Simulation summary

[CAM-B3LYP] InNaLi2Cl6 [R3], biaxially strained by -1.6% in the (10-10) plane: calculated lowest direct band-gap energy E_dir = 8.113 eV, total energy per atom referenced to zero strain = 1.550 meV atom⁻¹, average in-plane normal stress (+ tensile, − compressive) = -0.718 GPa
[r2SCAN] ZrCu4S4 [I-42m], biaxially strained by +0.8% in the (110) plane: length of lattice vector a = 5.551 Å, unit-cell parameter c = 10.83 Å, mass density = 4.716 g/cc, mean NN distance = 2.333 Å, minimum distance from Zr to its nearest neighbors = 2.405 Å, maximum distance from Zr to its first-shell neighbors = 2.413 Å
[LDA] L10 PdMn [P4/mmm], -2.25% [110] uniaxial strain, lateral dimensions fixed: total magnetic moment per atom = 0.00 Bohr magnetons per atom
[PBEsol] Zn5CdSe6 [P3m1], using the MgZn5Se6 cell parameters (remark: doubtful): orientationally averaged electronic relative permittivity ε_r,∞ = 7.367, n_avg (long-wavelength limit, mean over directions) = 2.714
[HSE06] PtZrGe [F-43m], under 3 GPa pressure: atomic volume = 19.1 Å³/atom; vs expt.: PtZrGe (Pnma) at ambient pressure: volume 16.91 Å³/atom (295 K, diffraction)
[PET-OMat-S (machine-learned potential)] CoCu2In2 [P3m1] (remark: without LO-TO splitting): top zone-centre optical mode = 209 cm-1
[SevenNet-0 (machine-learned potential)] PbZnAg2O4 [I-4]: elastic tensor component C11 = 86.14 GPa, elastic tensor component C12 = 91.96 GPa, elastic tensor component C13 = 70.96 GPa, elastic tensor component C33 = 71.39 GPa, elastic tensor component C44 = 9.81 GPa
[r2SCAN] Cu2S3 [Fdd2]: calculated energy band gap = 0.65 eV